Calculated properties

PET-OMat-S (machine-learned potential) predicts that A15 Nb3Pt [Pm-3n] (at 4 GPa) (remark: without LO-TO splitting) has a highest optical phonon frequency at Γ of 302 cm^-1.
HSE06@PBE predicts that SnZnS2 [P-6m2] (1.5 GPa) has a calculated band-gap energy of 0.75 eV.
PBEsol gives zinc monoxide (ZnO) [F-43m] a calculated band-gap energy of 0.58 eV. As measured, ZnO (F-43m) has a band gap of 3.27 eV (zinc blende).
MACE-MPA-0 (machine-learned potential) predicts that Li3Mn3SbO8 [C2/m] has a G_VRH of 41.62 GPa, a Young's modulus E in the Hill approximation of 107.7 GPa, a ν_VRH of 0.294, a longitudinal sound velocity v_l (polycrystalline) of 5.755 km/s, a S-wave velocity of the polycrystalline material of 3.108 km/s and a θ_D^el of 461.8 K.
LAK gives ordered AlAs0.5Sb0.5 [R3m] (+2.4% (10-10) biaxial strain) (remark: without LO-TO splitting) a highest optical phonon frequency at Γ of 339 cm^-1.
LDA predicts that CaPbZr2O6 [Pmm2] has a crystal density of 6.300 g/cm^3, a b of 8.091 Å, a lattice parameter c of 4.255 Å and an avg. NN distance at the Ca site (12 neighbors) of 2.844 Å.
LDA gives Pb2TiSnO6 [I4/m] (+1% (110) biaxial strain) a hole eff. mass (directional harmonic avg.) of 0.560 m_e, an energy difference ΔE with respect to the unstrained lattice of 2.372 meV per atom and a ⟨σ_∥⟩ (tension positive) of 3.335 GPa.
vdW-DF predicts that LiAgCl2 [P4/mmm] has a formation energy from the elements of -1.39 eV/atom.
PBE0 gives Pb3SnTi2O9 [P4/mmm] a calculated band-gap energy of 3.71 eV.
Stillinger-Weber (force field) predicts that ordered Cd0.5Hg0.5Te [Cm] has a volume of 33.8 Å³ per atom.
LDA+U gives a two-dimensional crystal of NiClI a calculated band-gap energy of 0.87 eV.
optB88-vdW gives trigonal tellurium (remark: doubtful: the gap is so narrow that the bands may be crossed or inverted) a calculated band-gap energy of 0.03 eV. As measured, it has a band gap of 0.32 eV (trigonal, quoted from earlier literature).